orthorhombic MnP (Pnma): calculated and measured properties

### Band gap
| source | value | notes |
|---|---|---|
| DFT (PBE) | 0.00 eV | calculated |
| MS2 | 0.00 eV | calculated |
| rVV10 | 0.00 eV | calculated |
| r2SCAN meta-GGA | 0.00 eV | calculated |
| r2SCAN+rVV10 | 0.00 eV | calculated |
| expt. | 0 eV | a metal, no gap |

### Net moment
| source | value | notes |
|---|---|---|
| r2SCAN+rVV10 | 0 μB/atom | calculated |
| rVV10 | 0.683 μB/atom | calculated |
| DFT-LDA | 0.645 μB/atom | calculated |
| r2SCAN meta-GGA | 0 μB/atom | calculated |
| DFT (PBE) | 0.696 μB/atom | calculated |
| DFT (PBEsol) | 0.689 μB/atom | calculated |
| MS2 | 0.729 μB/atom | calculated |
| expt. | 0.65 μB | saturation moment per atom, MnP type, saturation magnetisation |
| expt. | 0.645 μB/atom | roughly, in the ferromagnetic phase, which becomes helical below 50 K |

### Formation energy
| source | value | notes |
|---|---|---|
| DFT (PBE) | -0.627 eV/atom | calculated |
| r2SCAN meta-GGA | -0.558 eV/atom | calculated |
| r2SCAN+rVV10 | -0.596 eV/atom | calculated |
| expt. | -27 kcal/mol, or -0.585 eV/atom | formation enthalpy, 298 K |